Simulation summary

ordered Mg0.4Hg0.2Zn0.4Se (Cm) by r²SCAN+rVV10 -> formation enthalpy -0.94 eV atom⁻¹
YAl2 (I41/amd) by r²SCAN -> formation enthalpy -0.46 eV atom⁻¹; vs lab value: YAl2 (Fd-3m): formation enthalpy -0.554 eV per atom (give or take 0.026, at 298 K, by high-temperature Calvet calorimetry)
Sc2SiS (R-3m) by r²SCAN -> formation enthalpy -1.42 eV atom⁻¹
Cu2CdGeSe3S (Cm) by r²SCAN -> formation enthalpy -0.44 eV atom⁻¹